| Formula | Space group | Theory | Volume [Å^3/atom] | experimental value |
|---|---|---|---|---|
| Sc2TiSnO6 | P-31c | r²SCAN+rVV10 | 16.2 | - |
| monoclinic Hf2MoO7 | P21/c | r²SCAN+rVV10 | 11.7 | - |
| Cu2VO5 | P-1 | r²SCAN | 11.0 | - |
| orthorhombic SrCrO2 | Cmcm | r²SCAN | 14.6 | - |
| triclinic Y2PtSe4 | P-1 | r²SCAN+rVV10 | 24.2 | - |
| orthorhombic Li2La2Ge3 | Cmcm | r²SCAN | 21.8 | volume = 21.55 Å³/atom (200 K, diffraction) |
| hexagonal CoGa2VTe6 | P63/mmc | r²SCAN+rVV10 | 26.9 | - |
| monoclinic Sc2NbO5 | C2/m | r²SCAN | 13.2 | - |
| orthorhombic LuMnB2 | Pnma | r²SCAN | 11.6 | - |
| CaFe8In4V2O24 | P-3m1 | r²SCANh | 11.9 | - |
| orthorhombic Ti4Cr2Sn2Ge3 | Ibam | r²SCAN | 16.7 | - |
| monoclinic SrCaSc2O5 | P21/m | r²SCAN | 12.9 | - |
| tetragonal Bi3O4 | I4/mmm | r²SCAN+rVV10 | 17.4 | - |
| monoclinic Ta2VBi | Pm | r²SCAN+rVV10 | 21.4 | - |
| triclinic GaMoTe2 | P1 | r²SCAN+rVV10 | 30.3 | - |
| CoSiTe4 | C2/c | r²SCAN+rVV10 | 24.3 | - |
| BiGaO2 | P1 | r²SCAN+rVV10 | 16.1 | - |
| monoclinic MgNiZrO4 | P2/c | r²SCAN+U | 11.2 | - |
| triclinic In2VAsSe6 | P1 | r²SCAN+rVV10 | 27.2 | - |
| V2Fe4Si5 | Ibam | r²SCAN | 11.7 | - |
| rhombohedral MgAl2RuO6 | R-3 | r²SCAN | 9.4 | - |
| orthorhombic CsNa2LaBi2 | Pmmn | r²SCAN | 40.8 | - |
| triclinic Li3WO4(OH) | P1 | r²SCAN | 9.4 | - |
| hexagonal La2Be2GaGe | P63mc | r²SCAN | 21.4 | - |